Simulation summary

GaGeSiP (R3m), temperature: 300, grain: 20 by DFT-r2SCAN => r2SCAN-BTE phonon thermal conductivity at room temperature, maximised over all directions 80.33 W m-1 K-1, isotropic average of the lattice thermal conductivity tensor at room temperature without isotopic disorder (phonon Boltzmann equation, r2SCAN meta-GGA) 91.98 W m-1 K-1, r2SCAN BTE 4ph share of heat-carrying phonon scattering at room temperature 10.8 %, Λ50 at room temperature (phonon BTE, r2SCAN) 532.2 nm, lattice contribution to the thermal conductivity along a at room temperature (Boltzmann transport, r2SCAN functional) 77.43 W m-1 K-1, r2SCAN lattice thermal conductivity κL in the b direction at room temperature from the phonon Boltzmann equation 77.43 W m-1 K-1
Ba2CdTe3 (Pnma), temperature: 300 by r2SCAN+rVV10 => r2SCAN-BTE phonon thermal conductivity at room temperature, maximised over all directions 1.37 W m-1 K-1, isotropic average of the lattice thermal conductivity tensor at room temperature without isotopic disorder (phonon Boltzmann equation, r2SCAN meta-GGA) 1.03 W m-1 K-1, r2SCAN BTE 4ph share of heat-carrying phonon scattering at room temperature 9.0 %, Λ50 at room temperature (phonon BTE, r2SCAN) 17.4 nm, lattice contribution to the thermal conductivity along a at room temperature (Boltzmann transport, r2SCAN functional) 0.93 W m-1 K-1, r2SCAN lattice thermal conductivity κL in the b direction at room temperature from the phonon Boltzmann equation 1.37 W m-1 K-1
Cs₂SnBrCl₅ (I4mm), temperature: 300 by DFT-r2SCAN => r2SCAN-BTE phonon thermal conductivity at room temperature, maximised over all directions 0.44 W m-1 K-1, isotropic average of the lattice thermal conductivity tensor at room temperature without isotopic disorder (phonon Boltzmann equation, r2SCAN meta-GGA) 0.43 W m-1 K-1, r2SCAN BTE 4ph share of heat-carrying phonon scattering at room temperature 25.1 %, Λ50 at room temperature (phonon BTE, r2SCAN) 7.8 nm, lattice contribution to the thermal conductivity along a at room temperature (Boltzmann transport, r2SCAN functional) 0.44 W m-1 K-1, r2SCAN lattice thermal conductivity κL in the b direction at room temperature from the phonon Boltzmann equation 0.44 W m-1 K-1
Sn4WO11 (P-1) by DFT-r2SCAN => r2SCAN-BTE phonon thermal conductivity at room temperature, maximised over all directions 15.53 W m-1 K-1
delafossite AgScO₂ (R3̄m), temperature: 300 by DFT-r2SCAN => r2SCAN-BTE phonon thermal conductivity at room temperature, maximised over all directions 28.97 W m-1 K-1, isotropic average of the lattice thermal conductivity tensor at room temperature without isotopic disorder (phonon Boltzmann equation, r2SCAN meta-GGA) 24.08 W m-1 K-1, r2SCAN BTE 4ph share of heat-carrying phonon scattering at room temperature 16.0 %, Λ50 at room temperature (phonon BTE, r2SCAN) 47.9 nm, lattice contribution to the thermal conductivity along a at room temperature (Boltzmann transport, r2SCAN functional) 21.43 W m-1 K-1, r2SCAN lattice thermal conductivity κL in the b direction at room temperature from the phonon Boltzmann equation 21.43 W m-1 K-1
Sr₂HfSe₄ (Pbam), temperature: 300 by r2SCAN+rVV10 => r2SCAN-BTE phonon thermal conductivity at room temperature, maximised over all directions 2.49 W m-1 K-1, isotropic average of the lattice thermal conductivity tensor at room temperature without isotopic disorder (phonon Boltzmann equation, r2SCAN meta-GGA) 1.57 W m-1 K-1, r2SCAN BTE 4ph share of heat-carrying phonon scattering at room temperature 14.8 %, Λ50 at room temperature (phonon BTE, r2SCAN) 7.7 nm, lattice contribution to the thermal conductivity along a at room temperature (Boltzmann transport, r2SCAN functional) 1.33 W m-1 K-1, r2SCAN lattice thermal conductivity κL in the b direction at room temperature from the phonon Boltzmann equation 0.86 W m-1 K-1
C-type Y₂O₃, temperature: 300 by DFT-r2SCAN => r2SCAN-BTE phonon thermal conductivity at room temperature, maximised over all directions 13.30 W m-1 K-1, isotropic average of the lattice thermal conductivity tensor at room temperature without isotopic disorder (phonon Boltzmann equation, r2SCAN meta-GGA) 13.38 W m-1 K-1, r2SCAN BTE 4ph share of heat-carrying phonon scattering at room temperature 1.9 %, Λ50 at room temperature (phonon BTE, r2SCAN) 131.7 nm, lattice contribution to the thermal conductivity along a at room temperature (Boltzmann transport, r2SCAN functional) 13.30 W m-1 K-1, r2SCAN lattice thermal conductivity κL in the b direction at room temperature from the phonon Boltzmann equation 13.30 W m-1 K-1; vs measured: thermal conductivity = 14.8 W/(m K) (polycrystal, 99.99% dense, 295 K, laser flash)
GaN, temperature: 300, grain: 20 by DFT-r2SCAN => r2SCAN-BTE phonon thermal conductivity at room temperature, maximised over all directions 232.34 W m-1 K-1, isotropic average of the lattice thermal conductivity tensor at room temperature without isotopic disorder (phonon Boltzmann equation, r2SCAN meta-GGA) 315.27 W m-1 K-1, r2SCAN BTE 4ph share of heat-carrying phonon scattering at room temperature 5.7 %, Λ50 at room temperature (phonon BTE, r2SCAN) 356.9 nm, lattice contribution to the thermal conductivity along a at room temperature (Boltzmann transport, r2SCAN functional) 229.76 W m-1 K-1, r2SCAN lattice thermal conductivity κL in the b direction at room temperature from the phonon Boltzmann equation 229.76 W m-1 K-1; vs measured: thermal conductivity = 2 W/(cm K) (single crystal, 1e+18 carriers per cm³, in the basal plane, 298 K, n-type, laser flash)
Ba₆ThO₈ (Fm3̄m), temperature: 300 by DFT-r2SCAN => r2SCAN-BTE phonon thermal conductivity at room temperature, maximised over all directions 1.61 W m-1 K-1, isotropic average of the lattice thermal conductivity tensor at room temperature without isotopic disorder (phonon Boltzmann equation, r2SCAN meta-GGA) 1.61 W m-1 K-1, r2SCAN BTE 4ph share of heat-carrying phonon scattering at room temperature 15.5 %, Λ50 at room temperature (phonon BTE, r2SCAN) 5.7 nm, lattice contribution to the thermal conductivity along a at room temperature (Boltzmann transport, r2SCAN functional) 1.61 W m-1 K-1, r2SCAN lattice thermal conductivity κL in the b direction at room temperature from the phonon Boltzmann equation 1.61 W m-1 K-1
Ba₂SiAs₄ (I4̄2d), temperature: 300 by DFT-r2SCAN => r2SCAN-BTE phonon thermal conductivity at room temperature, maximised over all directions 1.27 W m-1 K-1, isotropic average of the lattice thermal conductivity tensor at room temperature without isotopic disorder (phonon Boltzmann equation, r2SCAN meta-GGA) 1.22 W m-1 K-1, r2SCAN BTE 4ph share of heat-carrying phonon scattering at room temperature 7.0 %, Λ50 at room temperature (phonon BTE, r2SCAN) 24.0 nm, lattice contribution to the thermal conductivity along a at room temperature (Boltzmann transport, r2SCAN functional) 1.27 W m-1 K-1, r2SCAN lattice thermal conductivity κL in the b direction at room temperature from the phonon Boltzmann equation 1.27 W m-1 K-1
ordered Sn₀.₅Ge₀.₅Se (P2₁/c), temperature: 300 by r2SCAN+rVV10 => r2SCAN-BTE phonon thermal conductivity at room temperature, maximised over all directions 2.42 W m-1 K-1, isotropic average of the lattice thermal conductivity tensor at room temperature without isotopic disorder (phonon Boltzmann equation, r2SCAN meta-GGA) 1.61 W m-1 K-1, r2SCAN BTE 4ph share of heat-carrying phonon scattering at room temperature 11.5 %, Λ50 at room temperature (phonon BTE, r2SCAN) 18.2 nm, lattice contribution to the thermal conductivity along a at room temperature (Boltzmann transport, r2SCAN functional) 1.79 W m-1 K-1, r2SCAN lattice thermal conductivity κL in the b direction at room temperature from the phonon Boltzmann equation 0.88 W m-1 K-1
BiInSnGeTe₆ (R3), temperature: 300 by r2SCAN+rVV10 => r2SCAN-BTE phonon thermal conductivity at room temperature, maximised over all directions 1.83 W m-1 K-1, isotropic average of the lattice thermal conductivity tensor at room temperature without isotopic disorder (phonon Boltzmann equation, r2SCAN meta-GGA) 1.47 W m-1 K-1, r2SCAN BTE 4ph share of heat-carrying phonon scattering at room temperature 7.0 %, Λ50 at room temperature (phonon BTE, r2SCAN) 45.8 nm, lattice contribution to the thermal conductivity along a at room temperature (Boltzmann transport, r2SCAN functional) 1.83 W m-1 K-1, r2SCAN lattice thermal conductivity κL in the b direction at room temperature from the phonon Boltzmann equation 1.83 W m-1 K-1
Zn₂Mn₂GeO₈ (C2/m), temperature: 300 by DFT-r2SCAN (remark: without scattering by spins) => r2SCAN-BTE phonon thermal conductivity at room temperature, maximised over all directions 15.87 W m-1 K-1, isotropic average of the lattice thermal conductivity tensor at room temperature without isotopic disorder (phonon Boltzmann equation, r2SCAN meta-GGA) 12.84 W m-1 K-1, lattice contribution to the thermal conductivity along a at room temperature (Boltzmann transport, r2SCAN functional) 10.15 W m-1 K-1, r2SCAN lattice thermal conductivity κL in the b direction at room temperature from the phonon Boltzmann equation 12.11 W m-1 K-1, κL along c at room temperature (r2SCAN-BTE) 15.84 W m-1 K-1
B₄As₃P (P4̄3m), temperature: 300 by DFT-r2SCAN => r2SCAN-BTE phonon thermal conductivity at room temperature, maximised over all directions 393.73 W m-1 K-1, isotropic average of the lattice thermal conductivity tensor at room temperature without isotopic disorder (phonon Boltzmann equation, r2SCAN meta-GGA) 416.97 W m-1 K-1, r2SCAN BTE 4ph share of heat-carrying phonon scattering at room temperature 7.5 %, Λ50 at room temperature (phonon BTE, r2SCAN) 657.1 nm, lattice contribution to the thermal conductivity along a at room temperature (Boltzmann transport, r2SCAN functional) 393.73 W m-1 K-1, r2SCAN lattice thermal conductivity κL in the b direction at room temperature from the phonon Boltzmann equation 393.73 W m-1 K-1
Cu2GeO3 (Cmc21), temperature: 300 by DFT-r2SCAN => r2SCAN-BTE phonon thermal conductivity at room temperature, maximised over all directions 4.15 W m-1 K-1, isotropic average of the lattice thermal conductivity tensor at room temperature without isotopic disorder (phonon Boltzmann equation, r2SCAN meta-GGA) 2.71 W m-1 K-1, r2SCAN BTE 4ph share of heat-carrying phonon scattering at room temperature 34.4 %, Λ50 at room temperature (phonon BTE, r2SCAN) 6.5 nm, lattice contribution to the thermal conductivity along a at room temperature (Boltzmann transport, r2SCAN functional) 1.19 W m-1 K-1, r2SCAN lattice thermal conductivity κL in the b direction at room temperature from the phonon Boltzmann equation 2.71 W m-1 K-1
CsHgSbTe3 (Cc), temperature: 300 by DFT-r2SCAN => r2SCAN-BTE phonon thermal conductivity at room temperature, maximised over all directions 0.43 W m-1 K-1, isotropic average of the lattice thermal conductivity tensor at room temperature without isotopic disorder (phonon Boltzmann equation, r2SCAN meta-GGA) 0.35 W m-1 K-1, r2SCAN BTE 4ph share of heat-carrying phonon scattering at room temperature 12.0 %, Λ50 at room temperature (phonon BTE, r2SCAN) 8.1 nm, lattice contribution to the thermal conductivity along a at room temperature (Boltzmann transport, r2SCAN functional) 0.40 W m-1 K-1, r2SCAN lattice thermal conductivity κL in the b direction at room temperature from the phonon Boltzmann equation 0.21 W m-1 K-1
calcite LuBO₃, temperature: 300 by DFT-r2SCAN => r2SCAN-BTE phonon thermal conductivity at room temperature, maximised over all directions 9.46 W m-1 K-1, isotropic average of the lattice thermal conductivity tensor at room temperature without isotopic disorder (phonon Boltzmann equation, r2SCAN meta-GGA) 9.02 W m-1 K-1, r2SCAN BTE 4ph share of heat-carrying phonon scattering at room temperature 4.7 %, Λ50 at room temperature (phonon BTE, r2SCAN) 51.8 nm, lattice contribution to the thermal conductivity along a at room temperature (Boltzmann transport, r2SCAN functional) 8.60 W m-1 K-1, r2SCAN lattice thermal conductivity κL in the b direction at room temperature from the phonon Boltzmann equation 8.60 W m-1 K-1
LaAsSe (Pnma), temperature: 300 by r2SCAN+rVV10 => r2SCAN-BTE phonon thermal conductivity at room temperature, maximised over all directions 5.78 W m-1 K-1, isotropic average of the lattice thermal conductivity tensor at room temperature without isotopic disorder (phonon Boltzmann equation, r2SCAN meta-GGA) 4.58 W m-1 K-1, r2SCAN BTE 4ph share of heat-carrying phonon scattering at room temperature 6.4 %, Λ50 at room temperature (phonon BTE, r2SCAN) 26.2 nm, lattice contribution to the thermal conductivity along a at room temperature (Boltzmann transport, r2SCAN functional) 4.63 W m-1 K-1, r2SCAN lattice thermal conductivity κL in the b direction at room temperature from the phonon Boltzmann equation 5.78 W m-1 K-1
AgScTe₂ (C2/m) by DFT-r2SCAN => r2SCAN-BTE phonon thermal conductivity at room temperature, maximised over all directions 1.34 W m-1 K-1
CsSr₂I₅ (Cmcm), temperature: 300 by DFT-r2SCAN => r2SCAN-BTE phonon thermal conductivity at room temperature, maximised over all directions 0.53 W m-1 K-1, isotropic average of the lattice thermal conductivity tensor at room temperature without isotopic disorder (phonon Boltzmann equation, r2SCAN meta-GGA) 0.34 W m-1 K-1, r2SCAN BTE 4ph share of heat-carrying phonon scattering at room temperature 21.1 %, Λ50 at room temperature (phonon BTE, r2SCAN) 5.1 nm, lattice contribution to the thermal conductivity along a at room temperature (Boltzmann transport, r2SCAN functional) 0.53 W m-1 K-1, r2SCAN lattice thermal conductivity κL in the b direction at room temperature from the phonon Boltzmann equation 0.18 W m-1 K-1
λ-LaBO₃ by DFT-r2SCAN => r2SCAN-BTE phonon thermal conductivity at room temperature, maximised over all directions 4.11 W m-1 K-1
orthorhombic SnS (Pnma), temperature: 300 by r2SCAN+rVV10 => r2SCAN-BTE phonon thermal conductivity at room temperature, maximised over all directions 4.18 W m-1 K-1, isotropic average of the lattice thermal conductivity tensor at room temperature without isotopic disorder (phonon Boltzmann equation, r2SCAN meta-GGA) 2.52 W m-1 K-1, r2SCAN BTE 4ph share of heat-carrying phonon scattering at room temperature 10.5 %, Λ50 at room temperature (phonon BTE, r2SCAN) 12.6 nm, lattice contribution to the thermal conductivity along a at room temperature (Boltzmann transport, r2SCAN functional) 1.43 W m-1 K-1, r2SCAN lattice thermal conductivity κL in the b direction at room temperature from the phonon Boltzmann equation 4.18 W m-1 K-1; vs measured: thermal conductivity = 2.42 W/(m K) (single crystal, 300 K, light flash and DSC)
GdYAl₂O₆ (Pmn2₁), temperature: 300 by DFT-r2SCAN (remark: without scattering by spins) => r2SCAN-BTE phonon thermal conductivity at room temperature, maximised over all directions 9.44 W m-1 K-1, isotropic average of the lattice thermal conductivity tensor at room temperature without isotopic disorder (phonon Boltzmann equation, r2SCAN meta-GGA) 8.86 W m-1 K-1, lattice contribution to the thermal conductivity along a at room temperature (Boltzmann transport, r2SCAN functional) 9.44 W m-1 K-1, r2SCAN lattice thermal conductivity κL in the b direction at room temperature from the phonon Boltzmann equation 7.62 W m-1 K-1, κL along c at room temperature (r2SCAN-BTE) 9.32 W m-1 K-1
La₂Si₂As₂P₃H (P2₁), temperature: 300 by DFT-r2SCAN => r2SCAN-BTE phonon thermal conductivity at room temperature, maximised over all directions 7.71 W m-1 K-1, isotropic average of the lattice thermal conductivity tensor at room temperature without isotopic disorder (phonon Boltzmann equation, r2SCAN meta-GGA) 5.12 W m-1 K-1, r2SCAN BTE 4ph share of heat-carrying phonon scattering at room temperature 5.8 %, Λ50 at room temperature (phonon BTE, r2SCAN) 41.7 nm, lattice contribution to the thermal conductivity along a at room temperature (Boltzmann transport, r2SCAN functional) 5.27 W m-1 K-1, r2SCAN lattice thermal conductivity κL in the b direction at room temperature from the phonon Boltzmann equation 7.71 W m-1 K-1